| compound | symmetry | case | experimental value | functional | result |
|---|---|---|---|---|---|
| monoclinic Zn₂CdMg₃O₆ | No. 8 | -1.2% biaxial strain in the (001) plane | - | PBEsol | lattice constant a 17.07 angstrom; b 3.268 angstrom; lattice parameter c 5.320 angstrom; mass density 4.611 g/cm^3; average distance from each atom to its closest neighbor 1.978 angstrom; shortest Mg nearest-neighbour distance 1.929 angstrom |
| monoclinic Nb₂Se₃ | No. 11 | - | a = 6.503, b = 3.434, c = 9.215 Å (diffraction, on the paper's own axes), density = 7.012 g/cm³ (Mo2S3 type, X-ray density, X-ray diffraction) | r²SCAN | lattice constant a 6.600 angstrom; b 3.469 angstrom; lattice parameter c 9.275 angstrom; mass density 6.814 g/cm^3; average distance from each atom to its closest neighbor 2.577 angstrom; β (conventional cell) 104.1 ° |
| WMoN2 | P3m1 | - | - | PBE | lattice constant a 5.738 angstrom; lattice parameter c 5.727 angstrom; mass density 12.52 g/cm^3; average distance from each atom to its closest neighbor 2.163 angstrom; shortest N nearest-neighbour distance 2.143 angstrom; longest N bond length in the first coordination shell 2.240 angstrom |
| orthorhombic MoW₃O₁₂ | No. 25 | - | - | PBE | lattice constant a 5.348 angstrom; b 10.70 angstrom; lattice parameter c 4.020 angstrom; mass density 6.059 g/cm^3; average distance from each atom to its closest neighbor 1.831 angstrom; shortest W nearest-neighbour distance 1.765 angstrom |
| tetragonal CuCo₃ | No. 139 | +1.6% biaxial strain in the (110) plane | - | PBEsol | lattice constant a 3.512 angstrom; lattice parameter c 7.103 angstrom; mass density 9.117 g/cm^3; average distance from each atom to its closest neighbor 2.448 angstrom; shortest Co nearest-neighbour distance 2.448 angstrom; longest Co bond length in the first coordination shell 2.518 angstrom |
| tetragonal NiCo₂As | No. 82 | - | - | PBE | lattice constant a 9.272 angstrom; lattice parameter c 4.455 angstrom |
| orthorhombic AlVAg₂O₄ | No. 74 | - | - | PBE+U | lattice constant a 6.113 angstrom; b 6.479 angstrom; lattice parameter c 9.122 angstrom |
| tetragonal ZnSc₂Si | No. 123 | at 3 GPa | - | PBEsol | lattice constant a 3.304 angstrom; lattice parameter c 6.233 angstrom; mass density 4.475 g/cm^3; average distance from each atom to its closest neighbor 2.805 angstrom; shortest Si nearest-neighbour distance 2.801 angstrom; longest Si bond length in the first coordination shell 3.304 angstrom |
| trigonal ZrHf₂CN₂ | No. 164 | - | - | r²SCAN | lattice constant a 3.239 angstrom; lattice parameter c 7.928 angstrom; mass density 11.26 g/cm^3; average distance from each atom to its closest neighbor 2.287 angstrom |
| Ag4BN2Cl | P4/mmm | - | - | PBEsol | lattice constant a 4.401 angstrom; lattice parameter c 6.399 angstrom; mass density 6.776 g/cm^3; average distance from each atom to its closest neighbor 1.993 angstrom |
| orthorhombic Ti₂HfBa₃O₉ | No. 25 | - | - | PBE | lattice constant a 4.094 angstrom; b 12.16 angstrom; lattice parameter c 4.201 angstrom; mass density 6.592 g/cm^3; average distance from each atom to its closest neighbor 2.134 angstrom |
| trigonal Zn₃SSe₂ | No. 156 | - | - | PBEsol | lattice constant a 3.921 angstrom; lattice parameter c 9.610 angstrom; mass density 5.011 g/cm^3; average distance from each atom to its closest neighbor 2.378 angstrom; shortest Zn nearest-neighbour distance 2.320 angstrom; longest Zn bond length in the first coordination shell 2.444 angstrom |
| hexagonal CuScSi | No. 189 | - | a = 6.426, c = 3.922 Å (Fe2P type, X-ray powder diffraction), density = 4.85 g/cm³ (Fe2P type, X-ray density, X-ray powder diffraction) | PBE | lattice constant a 6.425 angstrom; lattice parameter c 3.951 angstrom; mass density 4.817 g/cm^3; average distance from each atom to its closest neighbor 2.575 angstrom |
| trigonal VTiCl₆ | No. 162 | +1.6% uniaxial strain along [0001] | - | PBE+D3(BJ) | lattice constant a 6.123 angstrom; lattice parameter c 5.844 angstrom; mass density 2.727 g/cm^3; average distance from each atom to its closest neighbor 2.381 angstrom; shortest Ti nearest-neighbour distance 2.379 angstrom; longest Ti bond length in the first coordination shell 2.379 angstrom |
| trigonal AlGaInSb₃ | No. 156 | - | - | PBE | lattice constant a 4.497 angstrom; lattice parameter c 11.04 angstrom; mass density 4.956 g/cm^3; average distance from each atom to its closest neighbor 2.722 angstrom; shortest Ga nearest-neighbour distance 2.702 angstrom; longest Ga bond length in the first coordination shell 2.734 angstrom |
| rhombohedral Al₄C₂Sn | No. 160 | - | - | PBE+D3(BJ) | lattice constant a 3.234 angstrom; lattice parameter c 35.13 angstrom; mass density 3.924 g/cm^3; average distance from each atom to its closest neighbor 2.142 angstrom; shortest C nearest-neighbour distance 1.887 angstrom; longest C bond length in the first coordination shell 2.148 angstrom |